Calculated properties

Crystal	Symmetry	measured	Theory	Calculated minimum direct energy gap [eV]
magnesium chloride bromide	P3m1	-	hybrid DFT (HSE06)	5.86
Lu(BF4)F2	I-4	-	DFT (r2SCAN)	8.20
calcite-type aluminium orthoborate	-	-	hybrid DFT (HSE06)	8.07
Cs3Au3Sb2	R-3m	-	hybrid DFT (HSE06)	1.84
LiV2O6H	P2/c	-	hybrid DFT (HSE06)	3.97
TlSCN	Pbcm	-	hybrid DFT (HSE06)	2.89
La3LuSe6	Pnnm	band gap = 1.26 eV (powder, diffuse reflectance)	hybrid DFT (HSE06)	1.01
stannous chlorofluoride	Pnma	-	hybrid DFT (HSE06)	4.45